{"formula": "Hg4ZnSeTe4", "sg": "I-4", "xc": "Stillinger-Weber (force field)", "average volume per atom [Å³ per atom]": 31.4}
{"formula": "VHfO4", "sg": "R-3m, #166", "xc": "SCAN", "D(E) averaged from about 0.2 eV below to about 0.2 eV above E_F [states/eV per atom]": 0.453, "electron spin polarization in an energy window around E_F [%]": 100, "largest atomic spin magnetic moment [Bohr magnetons]": 1.131}
{"formula": "NiLiO6Br", "sg": "P312, #149", "xc": "PBE", "remark": "doubtful", "m_h* (harmonic average over directions) [m0]": 5.588}
{"formula": "matlockite-type SrFCl", "sg": "P4/nmm", "xc": "PBEsol", "m_e* [m0]": 0.54}
{"formula": "Cs2Rb2PBr", "sg": "R-3m, #166", "case": "same cell size and shape as Rb2Cs2PCl", "xc": "LDA", "stiffness matrix element C33 [GPa]": 15.67, "stiffness matrix element C44 [GPa]": 4.52, "ν_VRH": 0.365, "longitudinal sound speed in the polycrystalline material [km s⁻¹]": 2.487, "polycrystalline shear wave velocity [km s⁻¹]": 1.148, "θ_D from elastic constants [K]": 111.2}
{"formula": "Hf2BiKO6", "sg": "P4/mmm, #123", "xc": "LDA", "m_e* [m0]": 0.42}
{"formula": "CdCs2SeSO6", "sg": "R3m, #160", "case": "4.5 GPa", "xc": "LAK", "remark": "doubtful", "m_h* (harmonic average over directions) [m0]": 2.424}
{"formula": "Nb4BPTe2", "sg": "P-3m1", "xc": "PBE", "D(E) averaged from about 0.2 eV below to about 0.2 eV above E_F [states/eV per atom]": 0.574}
{"formula": "ordered ReS0.5Se1.5", "sg": "P3m1, #156", "xc": "rVV10", "D(E) averaged from about 0.2 eV below to about 0.2 eV above E_F [states/eV per atom]": 0.705}
{"formula": "AlYN2", "sg": "R-3m, #166", "xc": "MACE-MPA-0 (machine-learned potential)", "average volume per atom [Å³ per atom]": 11.5}
{"formula": "ordered Ge0.8125Si0.1875", "sg": "Cm, #8", "xc": "PBE", "a-axis length [Å]": 26.45, "lattice parameter b [Å]": 4.036, "c-axis lattice parameter [Å]": 6.987, "density ρ [g/cm3]": 4.596, "mean distance to the closest neighbouring atom [Å]": 2.459, "lattice parameter β (conventional cell) [deg]": 95.03}
{"formula": "Pb2C", "sg": "Imma, #74", "xc": "PET-MAD-S 1.6 (machine-learned potential)", "average volume per atom [Å³ per atom]": 24.8}
{"formula": "ZnMnCdS3", "sg": "Imm2, #44", "case": "biaxially strained by +1.5% in the (001) plane", "xc": "PBEsol", "a-axis length [Å]": 3.927, "lattice parameter b [Å]": 3.944, "c-axis lattice parameter [Å]": 16.48, "density ρ [g/cm3]": 4.279, "mean distance to the closest neighbouring atom [Å]": 2.372, "shortest Zn nearest-neighbour distance [Å]": 2.340}
{"formula": "Al2InN3", "sg": "Immm", "xc": "PBEsol", "average volume per atom [Å³ per atom]": 9.8}
{"formula": "CdSr2TeO6", "sg": "C2/m, #12", "expt.": "CdSr2TeO6 (P21/c): band gap = 3.8 eV (powder, diffuse reflectance)", "xc": "r²SCAN", "calculated VBM–CBM gap [eV]": 2.38}
{"formula": "Mn2K2Sb2O7", "sg": "P-3m1, #164", "xc": "PBE+U", "average volume per atom [Å³ per atom]": 20.1}
{"formula": "TaPtS4", "sg": "P2/m", "xc": "PBE+D3(BJ)", "average volume per atom [Å³ per atom]": 19.1}
{"formula": "berlinite (AlPO4)", "case": "biaxially strained by -1.6% in the (11-20) plane", "expt.": "unstrained AlPO4 (phase not stated): optical gap = 8.1 eV", "xc": "GLLB-SC", "calculated VBM–CBM gap [eV]": 10.04}
{"formula": "HfO2", "sg": "P3121, #152", "case": "strained +4.5% in shear between [11-20] and [1-100]", "xc": "PBEsol", "mean distance to the closest neighbouring atom [Å]": 1.935, "shortest O nearest-neighbour distance [Å]": 1.930, "longest center-to-vertex distance in the O coordination polyhedron [Å]": 1.943}
{"formula": "Zn2As3I", "sg": "C2/c", "xc": "HSE06@PBE", "calculated VBM–CBM gap [eV]": 1.60}
{"formula": "TlSr", "sg": "Pm-3m, #221", "case": "biaxially strained by -1.2% in the (001) plane", "xc": "PBE", "remark": "without LO-TO splitting", "highest phonon wavenumber at q = 0 (without LO–TO splitting) [cm-1]": 89}
{"formula": "ZrPtSi", "sg": "Pnma", "case": "-3% biaxial strain in the (001) plane", "expt.": "unstrained ZrPtSi (Pnma): volume = 16.17 Å³/atom (295 K, diffraction)", "xc": "MACE-MPA-0 (machine-learned potential)", "average volume per atom [Å³ per atom]": 16.0}
{"formula": "Hg2ZnTe3", "sg": "C2", "case": "+1% uniaxial strain along [100]", "xc": "PBE", "remark": "doubtful", "mean electronic dielectric constant ε_∞": 13.41, "n_avg (long-wavelength limit, mean over directions)": 3.662}
{"formula": "ordered Ge0.25Si0.75", "sg": "P21/m, #11", "case": "4.5 GPa", "xc": "PBE", "longest center-to-vertex distance in the Ge coordination polyhedron [Å]": 2.403, "ΔV/V_0 [%]": -4.806}